Simulation summary

Compound, Symmetry, Case, Method, Remark, Maximum zone-center phonon frequency (no LO-TO splitting) [cm-1], measured
wurtzite BeTe, -, at 4 GPa, HSE, without LO-TO splitting, 552, "BeTe (F-43m): highest zone-centre phonon 461 cm⁻¹ (film, Raman scattering)"
Pb2HgSn3Se6, C2/m, -, GGA-PBEsol, without LO-TO splitting, 152, -
AgGaTe2, I-42d, +1.2% shear strain between [100] and [001], GGA-PBEsol, without LO-TO splitting, 201, -
AuCuCoSn, P3m1, -, GGA-PBEsol, without LO-TO splitting, 266, -
Mo2RuNi, Cmmm, -, GGA-PBEsol, without LO-TO splitting, 244, -
In2Bi2Se5 (indium bismuth selenide), P-3m1, biaxially strained by -4.5% in the (0001) plane, BEEF-vdW, without LO-TO splitting, 179, -
Zr2As (zirconium arsenide), I4/mmm, using the Ti2As cell parameters, PET-OMat-S (machine-learned potential), without LO-TO splitting, 338, -
KNaAg2C4N4, P2/m, at 6 GPa, r²SCAN, without LO-TO splitting, 2222, -
TiRhAs (titanium rhodium arsenide), F-43m, -, GGA-PBEsol, without LO-TO splitting, 258, -
KMg4As3, R-3m, on the lattice of KMg4Sb3, r²SCAN, without LO-TO splitting, 327, -
Ge2PtS6, C2/m, -, r²SCAN+rVV10, without LO-TO splitting, 366, -
Sr-Ni-Mn-Zn compound SrNiMnZn, R3m, -, MACE-MPA-0 (machine-learned potential), without LO-TO splitting, 245, -
CsAcSeTe, R3m, -0.8% uniaxial strain along [0001], PET-OMat-S (machine-learned potential), without LO-TO splitting, 124, -
Ti3MoN2, Imma, -, GGA-PBEsol, without LO-TO splitting, 681, -
Na3TeF, Pm-3m, -2.4% biaxial strain in the (001) plane, WC, without LO-TO splitting, 291, -
Ga4AlP4Sb, Imm2, -, GGA-PBEsol, without LO-TO splitting, 431, -
Y2Zn2Te (yttrium zinc telluride), P-6m2, -, PET-OMat-S (machine-learned potential), without LO-TO splitting, 213, -
Mo2IrRh, P4/mmm, -, MACE-MPA-0 (machine-learned potential), without LO-TO splitting, 157, -
Nb-Ta compound Nb2Ta, C2/m, uniaxially strained by +1% along [100], r²SCAN, without LO-TO splitting, 191, -
GaAl2NP2, Imm2, at 6 GPa, r²SCAN, without LO-TO splitting, 747, -
La3Sb2Te, P-3m1, -, r²SCAN, without LO-TO splitting, 142, -
BAl3Sb4, R3m, at 1.5 GPa, MACE-MPA-0 (machine-learned potential), without LO-TO splitting, 464, -
Sc-Zr-Ni-Ga compound ScZrNi4Ga2, P-6m2, -, MACE-MPA-0 (machine-learned potential), without LO-TO splitting, 238, -
Hg6SSe4Te, P3m1, -, Stillinger-Weber (force field), without LO-TO splitting, 331, -
Cu2InGaTe4 (copper indium gallium telluride), I-4, biaxially strained by +2.25% in the (110) plane, MACE-MPA-0 (machine-learned potential), without LO-TO splitting, 172, -
Ti4Pt4In2BiSb, I-4, uniaxially strained by +3% along [110], r²SCAN, without LO-TO splitting, 254, -
HfNi2Si2, I4/mmm, at 5 GPa, PET-MAD-S 1.6 (machine-learned potential), without LO-TO splitting, 555, -
Mn5Si (manganese silicide), Cmmm, -, PET-OMat-S (machine-learned potential), without LO-TO splitting, 368, -
Fe-Al compound FeAl3, P4_2/mnm, using the FeIn3 cell parameters, GGA-PBEsol, without LO-TO splitting, 288, -
MgNdPtGe2 (magnesium neodymium platinum germanide), I-4m2, -, PET-OMat-S (machine-learned potential), without LO-TO splitting, 294, -
TiW2MoSi8 (titanium tungsten molybdenum silicide), Cmmm, -, PET-OMat-S (machine-learned potential), without LO-TO splitting, 402, -
Ti3NiPd2Ge3 (titanium nickel palladium germanide), Amm2, uniaxially strained by +1.5% along [100], r²SCAN, without LO-TO splitting, 280, -